Computed values

ScCuS2 in P3m1, at 1.5 GPa by r²SCANh → computed smallest direct gap 2.478 eV; vs experiment: ScCuS2 (P3m1) at ambient pressure: smallest direct gap 2.3 eV (optical absorption)
KLaSn2O6 in P4/mmm, no. 123, pressurized to 7.5 GPa by PBE0@PBE → computed smallest direct gap 5.044 eV
In5Al2PAs6 in Imm2, no. 44, (001) plane strained biaxially by -1.5%, remaining dimensions unchanged by LAK → computed smallest direct gap 1.399 eV
AgNO2 in Imm2, +2.4% uniaxial strain along [100] by HSE06@PBE → computed smallest direct gap 3.371 eV
ordered Sn0.5Ge0.25Si0.25 in P3m1, no. 156 by LAK → computed smallest direct gap 0.193 eV
ZnIn2Se4 in I-4, no. 82, (001) biaxial strain, ε = +2% by GLLB-SC → computed smallest direct gap 2.007 eV; vs experiment: unstrained ZnIn2Se4 (thiogallate, I-4): smallest direct gap 1.82 eV (300 K, optical)
ordered SnS0.25Se0.75 in Pm, no. 6 by PBE0 → computed smallest direct gap 2.092 eV; vs experiment: SnS0.25Se0.75 (alloy, Pnma): band gap 0.94 eV (300 K)
Sr3Zr2O7 in I4/mmm, on the lattice of Sr3Ru2O7 by PBE → computed smallest direct gap 3.544 eV
Pb4SSeTe2 in Pmm2, no. 25, (010) biaxial strain, ε = +1.6% by PBEsol → computed smallest direct gap 0.276 eV
ScNbO4 in P-4m2, no. 115 by TASK → computed smallest direct gap 2.871 eV; vs experiment: ScNbO4 (monoclinic wolframite-type, P2/c): band gap 4.8 eV (powder, UV-vis diffuse reflectance)
GeSi3 in R3m, -1.5% biaxial strain in the (0001) plane by GW (G₀W₀@PBE) → computed smallest direct gap 1.898 eV
CuHFCl in R3m, no. 160, (0001) biaxial strain, ε = +2% by B3LYP → computed smallest direct gap 3.120 eV
Ga4TeSeS2 in P3m1, no. 156 by GW (G₀W₀@PBE) → computed smallest direct gap 1.333 eV
fergusonite YNbO4 in C2/c by HSE06@PBE → computed smallest direct gap 5.753 eV; vs experiment: band gap 4.55 eV (monoclinic fergusonite, powder, UV-vis diffuse reflectance)
Sr2ScBiO6 in C2/c, no. 15 by PBE0 → computed smallest direct gap 4.303 eV
Mg4GeSiO8 in P3m1, no. 156, uniaxial strain ε = +0.8% along [0001] by GLLB-SC → computed smallest direct gap 7.201 eV
ordered Sc0.8In0.2N in Immm, no. 71 by PBEsol → computed smallest direct gap 0.718 eV
In2Ga3P2As3 in Cm, no. 8 by HSE06@PBE → computed smallest direct gap 1.216 eV
AlB3N2P2 in R3m, at 9 GPa by B3LYP → computed smallest direct gap 2.722 eV
PbSbAsO6 in P-31c, no. 163, (0001) biaxial strain, ε = +1.2% by HSE06@PBE → computed smallest direct gap 3.371 eV
BaSrTi2O6 in P4/mmm, no. 123 by GW (G₀W₀@PBE) → computed smallest direct gap 3.452 eV; vs experiment: BaSrTi2O6 (alloy, Pm-3m): smallest direct gap 3.96 eV (film, optical transmittance)
6H-SiC in P63mc, +2.4% biaxial strain in the (11-20) plane by PBE0@PBE → computed smallest direct gap 4.668 eV; vs experiment: unstrained SiC (3C, F-43m): smallest direct gap 6.0 eV (298 K)
PbAs2Se2Te2 in R-3m by GW (G₀W₀@PBE) (remark: doubtful: the step to a band edge, which was taken from another method's bands, may not hold here) → computed smallest direct gap 0.291 eV
cubic PbHfO3 in Pm-3m by revPBE → computed smallest direct gap 2.503 eV; vs experiment: PbHfO3 (perovskite, Pbam): band gap 3.4 eV (optical measurement)